Within RPBE, NaYTe4O10 [P42/nbc] is found to have a calculated minimum vertical gap between the valence and conduction bands of 3.09 eV. Mo10Ag6O33 [P-1] was studied in HSEsol (remark: it relaxed far from the starting structure; of the electrons alone, at long wavelengths), where its refractive index equals 2.06 and its birefringence Δn equals 0.188. Within BLYP, SnVFe2 [Fm-3m] is found to have a cell parameter a of 6.111 Å. Experimentally, it has a = 5.959 Å (diffraction). YbVO4 [I41/amd] was studied in LDA, where its Yb spin moment equals 0.83 μ_B. Cs2TeI6 [Fm-3m] was studied in HSE06+D3, where its mean atomic volume equals 42.1 A^3/atom. Within PET-OMATPES (a learned potential that was trained on r2SCAN), at its own relaxed structure and not DFT's, B2 YAu [Pm-3m] is found to have a mean atomic volume of 23.0 A^3/atom. Experiment gives YAu (Pm-3m) a volume of 22.54 Å³/atom (diffraction). Within HISS, ZnGdCsTe3 [Cmcm] (on the r2SCAN+rVV10 structure) is found to have a calculated band-gap energy of 2.36 eV. Experiment gives it an optical gap of 2.13 eV (at an unstated temperature, by optical absorption, on a single crystal). rock-salt nickel oxide was studied in optB88-vdW, where its mean atomic volume equals 9.2 A^3/atom. Experiment gives it a volume of 9.08 Å³/atom (diffraction).